Calculated properties

Crystal  Symmetry  System  Functional  Remark  Result  expt.
monoclinic lanthanum diselenide (LaSe2)  P21/c  (001) slab, 4.2 Å thick film  HSE06 hybrid DFT  -  calculated electronic band gap 3.1 eV  LaSe2 (P21/c): band gap 1.06 eV (film, optical transmission)
Ca2Sb2O7  Fd-3m  Bi substituting for Sb, 1 in 8  HSE06 hybrid DFT  doubtful  calculated maximum bandgap in the neighbourhood of the Fermi energy 0.882 eV  undoped Ca2Sb2O7 (Imma): band gap 4.02 eV
rhombohedral CuInPd2Sc4  R-3m  -  PBEsol+DMFT  -  largest persistent d-electron local moment in the paramagnet 0.014 μ_B; largest instantaneous d-electron local moment 0.764 μ_B  -
monoclinic BaGaLiP2  C2/m  (110) slab, 7.6 Å thick film  HISS+SOC  -  electron affinity (EA) 2.8 eV  -
AuBi  -  (110)-oriented slab, ~10 Å thick, outermost Au replaced by Ag  optB88-vdW  -  density of electronic states g(E) within roughly 0.2 eV on either side of the Fermi level 0.588 states/eV per atom  -
LaMn2BSi2  P4/mmm  neutral La vacancy, 24-atom cell  DFT (PBEsol)  -  density of electronic states g(E) within roughly 0.4 eV on either side of the Fermi level 0.555 states/eV per atom; near-EF spin polarization -26.14 %; total magnetic moment per cell 5.311 μ_B; maximum site-projected spin moment 0.728 μ_B  -
δ-gallium selenide  P63mc  Bi atom occupying a Se lattice site (site 3 of 4), 1 out of 24  r2SCAN+D3(BJ)  -  lattice parameter along the a axis 3.780 Å; cell parameter along the c axis 32.01 Å; average distance from the impurity site to the 3 nearest atoms 2.655 Å; atomic volume change ΔΩ/Ω0 0.812 %  -
trigonal AgCl3Mg  P-31m  (10-10) slab, 5.7 Å thick film  DFT (PBEsol)  -  surface energy γ 0.3 J/m2  -
tetragonal Hf3Se2  I4/mmm  -  HSE06+D3(BJ)  -  calculated electronic band gap 0.0 eV  -
orthorhombic CN4Si2  Aea2  -  r2SCAN+D3(BJ)-ATM  -  calculated maximum bandgap in the neighbourhood of the Fermi energy 4.952 eV; calculated energy gap between occupied and unoccupied states 4.952 eV  -
orthorhombic Ir5Mo2Pt  Amm2  W atom occupying a Mo lattice site (site 2 of 2), 1 out of 8  HSE06 hybrid DFT  doubtful: it includes the strain energy of another functional's geometry  substitutional energy -0.1 eV  -
trigonal Ge2Pt2Zn  P-3m1  (0001) slab, 10.3 Å thick film  HISS  doubtful: it includes the strain energy of another functional's geometry  surface energy γ 0.7 J/m2  -